Calculated properties

Crystal; Space group; Case; Theory; Remark; Result; experimental value
monoclinic SrCd2Br6; C2/m; -; PBEsol+D3(BJ); doubtful: it includes the strain energy of another functional's geometry; ΔHf -1.4 eV atom⁻¹; -
monoclinic C7H5P; Pc; -; r2SCAN0; -; computed direct band gap 5.026 eV; -
AlIn3N4; Amm2; -; DFT (LDA); -; me* 0.09 mₑ; -
HfTiVTe6; P3m1; +1.6% biaxial strain in the (0001) plane, other dimensions held; DFT (LDA); -; computed Eg 0.0 eV; -
cubic MnCo2In; Fm-3m; -; rSCAN; -; magnetization M 1.4 μ_B/atom; -
tetragonal V5S4; I4/m; +0.5% strain applied along the [001] axis; MS-B86bl; -; DOS near EF (about ±0.2 eV) 0.611 states/eV per atom; -
Sn3Ge5Se8; Cm; Cm order with 25% unlike pairs; sX-LDA; -; computed Eg 0.9 eV; -
MgTi2O4; Fd-3m; -; DFT-PBEsol; doubtful; volume 11 Å³ per atom; -
monoclinic Cu5BiO5; C2/m; -; DFT-HSE06; -; computed Eg 0.0 eV; -
reidite (ZrSiO4); -; at a pressure of 8 GPa; rigid-ion Morse (force field); -; volume 10 Å³ per atom; ZrSiO4 (I41/a) at ambient pressure: volume 10.09 Å³/atom (diffraction)
tetragonal HfZrAg; I4mm; -; PET-MAD-S 1.6 (machine-learned potential); -; relative energy E_rel (reference: P4/mmm ordering) -6.706 meV/atom; -
åkermanite (Ca2MgSi2O7); -; -; DFT-r2SCAN; -; ΔHf -3.3 eV atom⁻¹; formation enthalpy -3877.2 kJ/mol (akermanite, 298 K)
tetragonal Rh3Au5; I-4m2; -; RPA@r2SCAN; doubtful: it includes the strain energy of another functional's geometry; ΔHf 0.2 eV atom⁻¹; -
orthorhombic Cu2GaAlSe4; Aem2; -; DFT (LDA); doubtful: it includes the strain energy of another functional's geometry; relative energy E_rel (reference: I-42m ordering) 25.49 meV/atom; -
triclinic Cu4ZnAl; P-1; -; DFT-r2SCAN; -; "density 7.822 g/cc; average nearest-neighbour interatomic distance 2.553 Å; unit-cell parameter a 2.681 Å; lattice parameter b 4.513 Å; c 6.676 Å; mean distance d_avg of the 12 nearest atoms from the Al site 2.590 Å"; -
tetragonal Ba2TlNbO6; I4/m; -; rev-vdW-DF2; doubtful: it includes the strain energy of another functional's geometry; ΔHf -2.5 eV atom⁻¹; -
trigonal Mn2Ga2Si; P-3m1; (0001) biaxial strain, ε = -2%; PBEsol+DMFT; -; computed Eg 0.0 eV; -
rhombohedral RbCd4P2Sb; R-3m; at the lattice parameters of RbCd4P2As; DFT-PBEsol; -; DOS near EF (about ±0.2 eV) 0.068 states/eV per atom; -
rhombohedral PdAg2Sn4; R-3m; -; DFT-PBEsol; -; DOS near EF (about ±0.2 eV) 0.427 states/eV per atom; -
orthorhombic Zn7S3Se4; Imm2; (001) biaxial strain, ε = -0.5%; DFT-HSE06; -; computed direct band gap 2.579 eV; -
W4NiGaS8; F-43m; -; DFT-r2SCAN; -; "VRH Poisson's ratio 0.358; longitudinal sound velocity vl (polycrystalline) 5.085 km/s; polycrystalline transverse sound velocity 2.392 km/s; Debye temperature from elastic constants 310.2 K"; -
monoclinic HfZrSeO5; Pm; -1% strain applied along the [010] axis; r2SCAN+D3(BJ); doubtful; mh* (harmonic average over directions) 0.607 mₑ; -
tetragonal HfFeBC; P4/nmm; -; DFT-PBEsol; not the ground state; lowest optical phonon frequency at Γ (imaginary shown as negative) 114.5 cm^-1; -
tetragonal PtPd2Cu9; P4/mmm; -; EAM (force field); -; bulk modulus B0 125 GPa; -